UHSe [P-6m2] by r²SCAN → volume 18 Å³ per atom
C15H14F2O3S [P-1] by r2SCAN+rVV10 → volume 9 Å³ per atom
FeSiO3 [Pbca] by r2SCAN+U → volume 11 Å³ per atom; vs experimental value: volume = 10.94 Å³/atom (297 K, diffraction)
Ru4PrB4 [I41/acd] by r²SCAN → volume 12 Å³ per atom